Formula  Symmetry  System  Theory  Average volume per atom [Å3/atom]  experiment
SrCaHf₂N₄  P4mm, #99  ε_biax = +0.8% in the (001) plane  GGA-PBEsol  16.1  -
Ta₂Au  Fmmm, #69  -  PET-OMat-S (machine-learned potential)  17.9  -
MgHfN₂  P3m1, #156  -  r²SCAN  12.4  -
NS2O  P-1  -  rVV10  18.3  -
Ni₂Ga₂Sn  P3̄m1, #164  -  LDA  14.6  -
CsErS2  R-3m  -  GGA-PBEsol  27.7  -
PtRh₂Zn  Cmmm, #65  -  r²SCAN  14.0  -
Al₂InGa₂As₅  Cm, #8  -  HSE  23.9  -
silver aluminate  P3m1, #156  -  r2SCAN+D3(BJ)  10.6  AgAlO2 (P63/mmc): volume = 11.09 Å³/atom (diffraction)
LaNi₂Si₂  I4/mmm, #139  -  HSE12s  16.1  -
Sn₂CGe  P4̄m2, #115  -  r²SCAN  21.8  -
GaAlPBi  P-4m2  -  PET-OMAD-S (machine-learned potential)  25.4  -
HfSnS₂Se₂  P1̄, #2  -  HSE06+D3(BJ)  23.2  -
TaMo₅  P2/m, #10  -  r²SCAN  16.0  -
NaBO2  Cmc21  -  GGA-PBEsol  13.2  NaBO2 (R-3c): volume = 11.08 Å³/atom (diffraction)
AlZr2Ti  P4/mmm  -  PET-MAD-S 1.6 (machine-learned potential)  20.0  -
VGe  P2₁3, #198  -  r2SCAN-L  14.3  -
Ti₆InGa  P6̄m2, #187  -  HSE  17.0  -
MgScPt  Cmcm, #63  -  rev-vdW-DF2  18.7  -
thoreaulite (SnTa₂O₆)  -  -  GGA-PBEsol  12.9  SnTa2O6 (Cc): volume = 12.85 Å³/atom (diffraction)
A15 Cr₃Ir  -  -  GGA-PBEsol  12.1  volume = 12.71 Å³/atom (diffraction)
beta-Zn2P2O7  C2/m  -  GGA-PBEsol  10.8  Zn2P2O7 (C2/c): volume = 11.02 Å³/atom (350 K, diffraction)
YLuNb2O8  C2  -  SCAN+rVV10  11.9  -
NiPdZn₁₀  C2/m, #12  -  r²SCAN  13.5  -